Calculated properties

| compound | space group | system | experimental value | functional | remark | result |
|---|---|---|---|---|---|---|
| NiSr2F6 | P-3m1 | - | - | rSCAN | - | magnetization M 0.22 μB/atom |
| scheelite-type calcium tungstate | - | +1% biaxial strain parallel to (100) | - | PBEsol | - | theoretical minimum direct band gap 3.949 eV |
| WTiCSi | R3m | - | - | r2SCAN | - | DOS near EF (about ±0.2 eV) 0.702 states/eV per atom; mean Fermi velocity ⟨vF⟩ 3.900 10⁵ m/s |
| GeSiO4 | P-42_1m | (001) biaxial strain, ε∥ = +1.6%, ε⊥ = 0 | - | SCAN | - | elastic strain energy 6.613 meV/atom; average in-plane normal stress (+ tensile, − compressive) 8.341 GPa |
| Sn2CuNi8Bi | P3m1 | - | - | r2SCAN+rVV10 | - | atomic volume 12.9 Å3/atom |
| Co | Fm-3m | -3% uniaxial strain along [001] | Co (cubic close-packed (fcc), nanocrystalline, Fm-3m): ordered moment = 1.8 μB (film, 21.6 nm, for Co, 300 K, SQUID magnetometry) | r2SCAN | - | DOS near EF (about ±0.2 eV) 0.712 states/eV per atom; mean Fermi velocity ⟨vF⟩ 5.235 10⁵ m/s; spin polarization P close to the Fermi level -67.07 %; maximum local spin moment 1.979 μ_B |
| Ta2Hf2S5Se3 | P3m1 | - | - | rev-vdW-DF2 | - | atomic volume 21.5 Å3/atom |
| Hg2Cd2STe3 | P3m1 | +1% biaxial strain parallel to (0001) | - | PBE0-1/3+SOC | - | atomic volume 32.7 Å3/atom |
| Ga6InAs7 | R3m | - | - | PET-MAD-S 1.6 (machine-learned potential) | - | atomic volume 23.6 Å3/atom |
| NiAgCo4 | P-6m2 | - | - | MACE-MPA-0 (machine-learned potential) | - | bulk modulus B 159 GPa |
| MnRhCl6 | C2 | spins parallel | - | rev-vdW-DF2 | doubtful: the gap is so narrow that the bands may be crossed or inverted | theoretical VBM–CBM gap 0.05 eV |
| Cu5AuP | P4/mmm | - | - | r2SCAN | - | heat of formation -0.05 eV per atom |